DFT results

Within B1WC, NaCd2InS4 (space group Pmm2) is found to have a calculated band gap Eg of 1.64 eV. Within optPBE-vdW, Pd2ZrAg (space group P6_3/mmc, #194) is found to have an elastic stiffness constant C33 of 203.7 GPa, an elastic stiffness constant C44 of 21.20 GPa, a Poisson's ratio (Hill) of 0.394, an aggregate compressional wave velocity VP of 4.329 km/s, a speed of sound (shear waves, polycrystal) of 1.812 km/s and a Debye temperature (elastic) of 231.0 K. Within DFT-PBEsol, Sc3Y3C2 (space group C2, #5) is found to have an atomic volume of 21.6 Å³/atom. Hf2LaKO6 (space group Amm2, #38) was studied in BLYP, where its conduction-band effective mass equals 0.71 m_e. C4H8N2O4 (space group C2/m, #12) was studied in r²SCAN+D3(BJ), where its atomic volume equals 9.1 Å³/atom. As measured, C4H8N2O4 (C2/m) has a volume of 9.35 Å³/atom (diffraction). C22H18O2 (space group P-1, #2) (at 2 GPa) was studied in DD-PBE0, where its calculated lowest direct band-gap energy E_dir equals 4.164 eV. In6N3PAs2 (space group P3m1, #156) (P3m1 order with 33% unlike pairs) was studied in DFT (r2SCAN), where its cell parameter a equals 3.872 Å, its unit cell dimension c equals 19.53 Å, its calculated density equals 5.969 g/cc and its mean nearest-neighbour (NN) spacing equals 2.291 Å. Within DFT-PBEsol, TlZr5 (space group Cmmm, #65) (+2.4% biaxial strain in the (010) plane) is found to have an atomic volume of 22.2 Å³/atom. Nb2C (diniobium carbide) (space group P-3m1, #164) (+3.6% shear strain between [1-100] and [11-20]) was studied in DFT (r2SCAN), where its DOS within ~0.2 eV of EF equals 0.328 states/eV per atom, its ⟨vF⟩ equals 3.323 10⁵ m/s, its strain energy equals 7.943 meV per atom and its shear stress equals 4.982 GPa. MnB4 (manganese tetraboride) (space group Pnnm, #58) (+2% biaxial strain in the (100) plane) was studied in DFT-PBEsol, where its atomic volume equals 7.4 Å³/atom. Experimentally, unstrained MnB4 (C2/m) has a volume of 7.33 Å³/atom (diffraction). Within optB86b-vdW+SOC, RuScSr2O6 (space group P4/mmm, #123) is found to have a DOS within ~0.2 eV of EF of 0.679 states/eV per atom. Hf2Mn3Ga (space group R-3m) (at 5 GPa) was studied in DFT (LDA), where its DOS within ~0.2 eV of EF equals 1.023 states/eV per atom. Within DFT (LDA), NpPSe (space group P4/nmm, #129) is found to have a DOS within ~0.2 eV of EF of 2.169 states/eV per atom, a spin polarization around the Fermi energy of 88.86 % and a highest spin magnetic moment among all atomic sites of 3.108 Bohr magnetons. Al3Ti6C2N (space group P6_322, #182) (+1.5% biaxial strain in the (0001) plane, other dimensions held) was studied in PET-OMat-S (machine-learned potential), where its strain energy equals 6.399 meV per atom and its average in-plane normal stress (+ tensile, − compressive) equals 4.832 GPa. Within DFT (r2SCAN), Sr3Pb3N2Bi2 (space group P-3m1) (at 4 GPa) is found to have an atomic volume of 25.8 Å³/atom. Within SevenNet-l3i5 (machine-learned potential), VSn2 (space group P6422) is found to have an atomic volume of 20.7 Å³/atom. When VSn2 (Fddd) is measured, the volume is 20.24 Å³/atom (diffraction). Within DFT (r2SCAN), Al2RuB2 (space group P4/mbm, #127) is found to have an incompressibility of 221 GPa. Within DFT (r2SCAN), Ni5GeAs (space group P4/mmm) is found to have a DOS within ~0.2 eV of EF of 0.579 states/eV per atom. Within PET-MAD-S 1.6 (machine-learned potential), ZnMgCd6S6Se2 (space group Fmm2, #42) is found to have an atomic volume of 25.0 Å³/atom. Cd2MoWO8 (space group I-4) was studied in hybrid DFT (HSE06), where its calculated band gap Eg equals 4.19 eV. Ir2SrO6 (space group P-31m, #162) was studied in MACE-MPA-0 (machine-learned potential), where its elastic stiffness constant C44 equals 26.31 GPa, its Poisson's ratio (Hill) equals 0.339, its aggregate compressional wave velocity VP equals 4.138 km/s, its speed of sound (shear waves, polycrystal) equals 2.045 km/s and its Debye temperature (elastic) equals 279.4 K. Pd2ZrLaGe2 (space group P-3m1, #164) was studied in hybrid DFT (HSE06) (remark: doubtful: it includes the strain energy of another functional's geometry), where its E_form equals -1.06 eV per atom. Within PET-OMat-S (machine-learned potential), Ti2Sb2TeSe (space group Imm2) is found to have an E_form of -0.54 eV per atom. Within HISS, Pt3Co3Fe (space group Cm, #8) is found to have a net magnetization of 1.52 μB per atom. Ag2SiO3 (space group P212121) was studied in r²SCANh, where its calculated band gap Eg equals 1.76 eV. Within PET-MAD-S 1.6 (machine-learned potential), Al4Ga2P3Sb3 (space group Pmm2, #25) (remark: without LO-TO splitting) is found to have a highest phonon wavenumber at q = 0 (without LO–TO splitting) of 407 1/cm. Within rVV10, C8H8O2Te2 (space group P-1, #2) is found to have a calculated band gap Eg of 0.00 eV. α-cadmium diphosphide (-1% biaxial strain in the (100) plane) was studied in PET-MAD-S 1.6 (machine-learned potential), where its strain energy equals 1.139 meV per atom and its average in-plane normal stress (+ tensile, − compressive) equals -0.825 GPa. Within hybrid DFT (HSE06), Sr3GeO (space group Pnma, #62) (remark: doubtful: the k-mesh, or the interpolation on it, may be too coarse) is found to have an energy at which optical absorption first reaches 10 per micrometre of 1.150 eV, an optical reflectance for 589 nm light of 35.73 %, an index of refraction at 589 nm of 3.672 and an Im(ñ) at 589 nm of 1.011. V2W5 (space group I4/mmm, #139) was studied in PET-OMat-S (machine-learned potential), where its incompressibility equals 259 GPa. Within DFT-PBEsol, EuI2 (europium(II) iodide) (space group Pnma, #62) is found to have a net magnetization of 2.33 μB per atom. Heusler AlCo2Ti was studied in DFT-PBEsol, where its incompressibility equals 195 GPa.